DFT (PBEsol) predicts that Ag₂CaZr₂ [I4/mmm, No. 139] has a volume of 23 Å³ per atom. DFT (PBEsol) predicts that Nb₂Ta₃V [R3̄m, No. 166] has a volume of 18 Å³ per atom. HSE06 hybrid DFT predicts that LaPdRhTi₂ [I4mm, No. 107] has a volume of 20 Å³ per atom. HISS gives Ti3Co2Ir3 [P-62m] (-1.2% uniaxial strain along [0001]) a volume of 13 Å³ per atom. BEEF-vdW gives ScSe₂Y [Cm, No. 8] a volume of 23 Å³ per atom. SevenNet-0 (machine-learned potential) predicts that niobium(II) sulfide (NbS) [Pm3̄m, No. 221] has a volume of 18 Å³ per atom. As measured, NbS (P-6m2) has a volume of 15.55 Å³/atom (diffraction). HSE06 hybrid DFT predicts that SrOs2O6 [P-31m] has a volume of 14 Å³ per atom. r2SCAN meta-GGA gives As₄BeCdSn₂ [I4̄, No. 82] a volume of 25 Å³ per atom. r2SCAN meta-GGA gives AlGa₃N₄ [Cm, No. 8] a volume of 12 Å³ per atom. rev-vdW-DF2 predicts that HgTa₃ [Pm3̄n, No. 223] has a volume of 18 Å³ per atom. r2SCAN meta-GGA predicts that Hg₃MgTe₄ [P4̄3m, No. 215] has a volume of 35 Å³ per atom. SG4 predicts that LaNi4Ga [Cmmm] has a volume of 14 Å³ per atom. DFT-LDA gives Cu₂KNaSe₂ [P3̄m1, No. 164] (biaxially strained by -1% in the (0001) plane) a volume of 20 Å³ per atom. DFT-LDA predicts that AgSe₂Y [C2/m, No. 12] has a volume of 24 Å³ per atom. HSE06 hybrid DFT predicts that Br₅ClFr₂Mn₂ [Amm2, No. 38] (remark: not the ground state) has a volume of 35 Å³ per atom. r2SCAN+SOC predicts that FeGe₃La [I4mm, No. 107] (biaxially strained by -2.25% in the (001) plane) has a volume of 18 Å³ per atom. In experiments on unstrained FeGe3La (I4mm), the volume is 19.01 Å³/atom (295 K, diffraction).